Simulation summary

r2SCAN meta-GGA gives Li6PO5F [F-43m] a median energy of the optical transitions of 12.59 eV. rVV10 gives the tungsten molybdenum tin selenide WMo2SnSe8 [P3m1] a density of states within about 0.4 eV of the Fermi level of 0.248 states/eV per atom. DFT (PBEsol) gives Nb2MoCrN4 [P-6m2] an elastic constant C33 of 797.1 GPa, an elastic constant C44 of 227.0 GPa, a Poisson's ratio (Hill average) of 0.235, a longitudinal speed of sound in a polycrystal of 8.807 km/s, a transverse speed of sound in a polycrystal of 5.180 km/s and an elastic Debye temperature of 801.1 K. v2-sregTM predicts that Ba2Pt4CuGe3 [P-4m2] (on the lattice of Ba2Au4CuGe3) has a density of states within about 0.2 eV of the Fermi level of 0.567 states/eV per atom. DFT-LDA predicts that MgCdHg2Se4 [P3m1] (-3% biaxial strain in the (0001) plane) has a volume of 26 Å³/atom. PBEsol+U+SOC predicts that the lanthanum lutetium selenide La6LuSe8 [Fm-3m] has a theoretical band gap of 0.0 eV. HSE06 hybrid DFT gives ordered In0.5Al0.5P0.25As0.75 [Cmm2] ((001) plane strained biaxially by -1.5%) a theoretical smallest direct gap of 1.724 eV, an energy relative to the unstrained cell of 3.762 meV/atom and a mean in-plane stress, positive in tension of -1.637 GPa. PET-OMat-S (machine-learned potential) gives ordered CuGeS0.5Se1.5 [Cmmm] a volume of 19 Å³/atom. HSE06 hybrid DFT predicts that the cesium silver gold selenide CsAgAu2Se2 [C2/m] (biaxially strained by +1.6% in the (001) plane, cell otherwise fixed) has a mean distance to the nearest neighbour of 2.689 Å, a shortest distance from Ag to its first shell of neighbours of 2.528 Å and a longest distance from Ag to its first shell of neighbours of 2.528 Å. r2SCAN meta-GGA gives the cesium potassium silver oxide Cs2KAg3O6 [C2/m] (in the unit cell of KRb2Ag3O6) a theoretical smallest direct gap of 1.190 eV. DFT (PBEsol) predicts that the rubidium scandium telluride RbSc5Te8 [C2/m] (uniaxial [100] strain of +2%, laterally clamped) has an energy relative to the unstrained cell of 1.864 meV/atom and a uniaxial stress, positive in tension of 1.024 GPa. DFT (PBEsol) gives PbBa2TeO6 [C2/m] (remark: doubtful) a mean electron mass of 0.42 m_e. r2SCAN meta-GGA predicts that cubic double perovskite ZnUBa2O6 ((001) plane strained biaxially by +3%) has a density of 7.337 g/cm³, a mean distance to the nearest neighbour of 2.237 Å, a shortest distance from Zn to its first shell of neighbours of 1.995 Å, a longest distance from Zn to its first shell of neighbours of 2.237 Å and a strain normal to the (001) plane of -2.909 %. r2SCAN meta-GGA predicts that CuPtPO2 [Cmc2_1] has a volume of 13 Å³/atom. r2SCAN meta-GGA gives the cesium potassium manganese sulfide CsK2MnS4 [I-42m] (remark: doubtful) a mean electron mass of 3.60 m_e. SevenNet-0 (machine-learned potential) predicts that HfSn2SiO8 [Pmm2] has a volume of 11 Å³/atom. r²SCAN+D3(BJ) predicts that AgNCO [Cmcm] (at 8 GPa) has a mean electron mass of 0.54 m_e. DFT (PBEsol) gives the titanium lead oxide Ti3PbO [Pm-3m] an energy of formation of -1.1 eV/atom. DFT-LDA gives the sodium lanthanum indium selenide Na2LaInSe4 [P2/m] a theoretical smallest direct gap of 0.384 eV. r2SCAN meta-GGA gives Ni2Ag2In5Bi intermetallic [P3m1] (pressurized to 2 GPa) a change in volume of -2.754 %. DFT (PBEsol) predicts that WPO4F [C2/c] has a density of states within about 0.4 eV of the Fermi level of 0.700 states/eV per atom. PET-OMat-S (machine-learned potential) predicts that MoW6Al intermetallic [R-3m] has a lowest optical phonon at the zone centre (negative if imaginary) of 104.6 cm⁻¹. DFT (PBEsol) predicts that the sodium oxide Na2O [R-3m] has a volume of 17 Å³/atom. When Na2O (Fm-3m) is measured, the volume is 14.25 Å³/atom (diffraction). DFT (PBEsol) gives FePd3Ni4 intermetallic [I4/mmm] a shear modulus (Hill average) of 91.67 GPa, a Young's modulus (Hill average) of 240.4 GPa, an elastic constant C11 of 295.5 GPa, an elastic constant C12 of 169.2 GPa, an elastic constant C13 of 175.7 GPa and an elastic constant C33 of 278.0 GPa.